First-principles data

crystal, symmetry, system, theory, remark, top zone-centre optical mode [1/cm], experiment
BaCaIn2Al2Te8, "P422, No. 89", -3% biaxial strain in the (001) plane, GGA-PBEsol, without LO-TO splitting, 317, -
NbAs2, "C2/m, No. 12", "+3% biaxial strain in the (100) plane, other dimensions held", r²SCAN, without LO-TO splitting, 265, "unstrained NbAs2 (monoclinic, C2/m): highest zone-centre phonon = 300 cm⁻¹ (single crystal, 10 K, polarized Raman scattering)"